DFT results

Q: What does DFT-PBE give for wurtzite GaAs in P63mc (remark: doubtful: it includes the strain energy of another functional's geometry)?
A: The E − EZB is 12.96 meV atom⁻¹.

Task: estimate the DFT-PBE result for Ba1 O3 Pb1 in Imma.
Answer: formation energy -1.72 eV per atom

Task: estimate the PET-MAD-S 1.6+D3(BJ) (machine-learned potential) result for wurtzite GaSb in P6_3mc.
Answer: bulk modulus B0 52 GPa
Experimentally, GaSb (zincblende, F-43m) has a bulk modulus of 56.3 GPa.

Task: estimate the PBE0@PBE result for InP in P63mc (at 10 GPa).
Answer: calculated bandgap energy 2.84 eV
Experimentally, InP (P63mc) has a band gap of 1.42 eV (nanostructure, 300 K, photoluminescence).

Q: What does CHGNet 0.3.0 (machine-learned potential) give for C15 CaAl2 in Fd-3m (at 0.5 GPa)?
A: The atomic volume is 21.2 Å3/atom.
Experimentally, CaAl2 (Fd-3m) at ambient pressure has a volume of 21.49 Å³/atom (diffraction).

Q: What does DFT-PBE give for Ir1 Mn3 in P6_3/mmc?
A: The atomic volume is 11.7 Å3/atom.

Q: What does PBE0@PBE give for Cd2 Te3 Zn1 in Cmc2_1 (-1% biaxial strain in the (010) plane)?
A: The calculated Eg (direct) is 2.376 eV.

Task: estimate the RPBE result for Mo1 Nb2 O8 W1 in C2/m.
Answer: calculated bandgap energy 0.00 eV

Task: estimate the DFT (LDA) result for Sn8C7Ge in P3m1.
Answer: formation energy 0.83 eV per atom

Q: What does DFT-PBEsol give for fluorite-type LaH2 in Fm-3m?
A: The atomic volume is 14.6 Å3/atom.
As measured, LaH2 (Fm-3m) has a volume of 15.00 Å³/atom (diffraction).

Task: estimate the DFT-r2SCAN result for Nb1 O6 Pb2 Sc1 in P4/mmm.
Answer: D_calc 7.982 g/cm^3, average distance from each atom to its closest neighbor 2.145 Å, a-axis lattice constant 4.062 Å, c-axis length 8.172 Å and avg. NN distance at the Pb site (12 neighbors) 2.887 Å

Task: estimate the DFT-r2SCAN result for Mg1 Mn1 O1 Te1 in Pm.
Answer: magnetic moment per atom 0.05 μB per atom

Q: What does DFT-r2SCAN give for Hg3 Mg1 S2 Te2 in P3m1?
A: The formation energy is -0.49 eV per atom.

Q: What does SevenNet-l3i5 (machine-learned potential) give for Ag1 Cl8 Cu1 Y2 in P-4?
A: The lowest zone-centre optic mode frequency (negative when imaginary) is 32.00 1/cm.

Task: estimate the DFT-PBEsol result for MgZn3Se4 in R3m (remark: without LO-TO splitting).
Answer: top zone-centre optical mode 317 1/cm

Task: estimate the DFT-PBEsol result for Ga1 Mn2 Pt1 in Pmmm (+2% uniaxial strain along [010], other dimensions held).
Answer: calculated bandgap energy 0.00 eV